Computed values

perovskite potassium trifluoronickelate was studied in PBE0, where its bulk elastic modulus equals 82 GPa. Experimentally, it has a bulk modulus of 85 GPa (from the measured elastic constants of Rousseau et al. 1974).

Within HSE06, corrected for spin-orbit coupling, Cs2Hg6S7 (space group P4_2nm) is found to have a theoretical energy gap of 1.40 eV. When it is measured, the band gap is 1.64 eV (direct).

cubic europium difluoride was studied in r2SCAN+D4, where its spin magnetic moment of Eu equals 6.78 Bohr magnetons.

silver(I) phosphate (Ag3PO4) (space group P-43n) was studied in HSEsol, where its a equals 5.969 angstrom. Experiment gives it a = 6.004 Å (cubic, X-ray diffraction).